| formula | space group | theory | volume [Å³ per atom] | measured |
|---|---|---|---|---|
| LiFeO2 | P41212 | r2SCAN+U | 12 | - |
| MnTe6O13 | R-3, rhombohedral | r2SCAN+U | 15 | volume 14.57 Å³/atom (298 K, diffraction) |
| tetragonal LaOCl | P4/nmm | r²SCAN | 20 | volume 19.46 Å³/atom (diffraction) |
| Ga2Te3 | Cc, monoclinic | r²SCAN | 32 | - |
| La4Si2Bi | I-42d | r²SCAN | 31 | - |
| Ti2O3(SO4) | F222 | HSE06 | 18 | - |
| CaO | - | r²SCAN | 14 | volume 13.92 Å³/atom (298 K, diffraction) |
| NbBa2TlO6 | Fm-3m, cubic | HSE06 | 15 | - |
| HgLuKF6 | P-6, hexagonal | r²SCAN | 13 | - |
| Y2TiAl3 | R-3m | r²SCAN | 21 | - |
| MgRbP | P4/nmm, tetragonal | HSE06 | 27 | - |
| CuPSe | C2/c, monoclinic | r2SCANh | 20 | - |